| Compound | Space group | System | Method | Remark | Result | experiment |
|---|---|---|---|---|---|---|
| D1a WNi4 | - | +2.4% strain applied along the [110] axis | PBEsol | - | volume per atom 11.4 Å³ per atom | unstrained WNi4 (I4/m): volume 11.67 Å³/atom (diffraction) |
| Hf6CrSn2 | P-62m | +3.6% biaxial strain in the (10-10) plane | MS1 | - | reflectance R at λ = 589 nm 51.04 %; index of refraction at 589 nm 3.520; absorption index k at 589 nm 2.886; index of refraction at 193 nm 1.706; absorption index k at 193 nm 2.325 | - |
| orthorhombic Ag2ZnGeS2Se2 | No. 42 | - | SevenNet-0 (machine-learned potential) | without LO-TO splitting | highest-frequency Γ mode without LO–TO splitting 309 1/cm | - |
| monoclinic Sn4SSe3 | No. 12 | - | r²SCAN | - | shortest Sn–neighbor distance in the first coordination shell 2.930 angstrom; longest center-to-vertex distance in the Sn coordination polyhedron 3.010 angstrom | - |
| orthorhombic In3GaP4 (indium gallium phosphide) | No. 38 | (001) in-plane biaxial strain of +1.5% | PET-OMat-S (machine-learned potential) | - | lowest optical phonon frequency at Γ (imaginary shown as negative) 52.90 1/cm | - |
| orthorhombic C2H10N2O5 | No. 18 | - | PET-MAD-S 1.6+D3(BJ) (machine-learned potential) | without LO-TO splitting | highest-frequency Γ mode without LO–TO splitting 3350 1/cm | - |
| hexagonal BiTlSeTe | No. 187 | - | PET-OMat-S (machine-learned potential) | - | shear modulus (VRH average) 13.74 GPa; Hill-averaged Young's modulus 35.99 GPa; elastic stiffness c11 49.58 GPa; elastic stiffness c12 22.08 GPa; elastic stiffness c13 22.99 GPa; elastic stiffness c33 47.61 GPa | - |
| Mg6SnAl | P4/mmm | +0.5% biaxial strain in the (100) plane | SevenNet-0 (machine-learned potential) | - | volume per atom 21.9 Å³ per atom | - |
| orthorhombic Cu2ZnGeS4 | No. 40 | (001) in-plane biaxial strain of -3% | PBEsol | - | median optical transition energy 3.857 eV; E_strain 10.93 meV atom⁻¹; average in-plane stress (tensile positive) -3.188 GPa | - |
| tetragonal Sr2LuRuO6 (strontium lutetium ruthenium oxide) | No. 123 | - | LAK | not the ground state | average DOS within approximately ±0.2 eV of the Fermi level 0.189 states/eV per atom; maximum spin magnetic moment on a single atom 1.942 μ_B | Sr2LuRuO6 (P21/c): ordered moment 2.1 μB (powder, for Ru, neutron diffraction) |
| tetragonal Co-Ag-Cu compound Co2AgCu | No. 119 | - | HSEsol | doubtful: it includes the strain energy of another functional's geometry | energy relative to the P4mm ordering -9.234 meV atom⁻¹ | - |
| YRuO3 | Pnma | - | TM | - | magnetic moment 0.20 Bohr magnetons per atom | - |